{"compound": "Hf3S5Se", "space_group": "Cm, #8", "method": "HSE06+D3", "calculated band gap [eV]": 1.68, "expt.": "Hf3S5Se (alloy, P-3m1): band gap 1.73 eV (300 K, optical absorption edge)"}